Calculated properties

compound  symmetry  system  theory  volume per atom [Å³/atom]  experiment
K3OCl  Pm-3m  -  DFT-PBE  28.4  -
Ag1 Cl7 Ni2  P-3, No. 147  -  DFT-r2SCAN  24.1  -
Bi1 Ge1 O6 Ta1  P-42₁m, No. 113  -  r2SCAN+rVV10  12.2  -
U2W3Si4  P21/c  -  DFT-r2SCAN  16.8  -
Hg2 I2 Te1  P2₁, No. 4  -  DFT-HSE06  41.2  -
Cr2TiTe4  C2/m  -  DFT-PBE  25.0  -
B2 Fe1 Mn2 Mo2  Pmmn, No. 59  -  DFT-r2SCAN  11.6  -
Cu2Mg7O10  C2/m  -  r2SCAN+rVV10  9.5  -
Y3NiAl3Ge2  P-62m  -  DFT-r2SCAN  19.3  volume 19.31 Å³/atom (diffraction)
F5 I1 Pb3  P4/n, No. 85  -  DFT-PBE  20.9  -
Ag1 Cl6 Cs1 Si1  P-42₁m, No. 113  -  r2SCAN+rVV10  28.5  -
Cl5 Cs1 Hg3  Cmcm, No. 63  -  r2SCAN+rVV10  29.1  -
VRh  Cmmm  -  DFT-r2SCAN  13.4  VRh (P4/mmm): volume 13.58 Å³/atom (diffraction)
Ba1 Nb1 O6 Sc1 Sr1  I-4, No. 82  -  DFT-HSE06  13.5  -
Ba1 Ge3 Mg4  P4/mmm, No. 123  -  DFT-r2SCAN  23.4  -
CsSiBO4  Pna21  -  r2SCAN0  13.2  -
(SeS7)2(I2)  P-1  -  r2SCAN+D4  30.1  -
Lu13Ni2Ga3  Immm  no spin  DFT-r2SCAN  24.5  -
Ba1 Fe1 O4 Si1  Pm, No. 6  -  r2SCAN+U  15.0  -
Co1 Li2 O4 Ti1  C2, No. 5  -  r2SCAN+U  9.0  -
Ag1 S4 Ta1 Tl2  C2, No. 5  -  r2SCAN+rVV10  26.5  Ag1 S4 Ta1 Tl2 (P21/c): volume 25.83 Å³/atom (diffraction)
CsAlTe2  C2/c  -  DFT-PBE  43.6  -
Li2MnCl4  Imma  -  r2SCAN+rVV10  20.0  -
O11 Ti6  Imm2, No. 44  -  r2SCAN+U  12.1  O11 Ti6 (P-1): volume 10.52 Å³/atom (diffraction)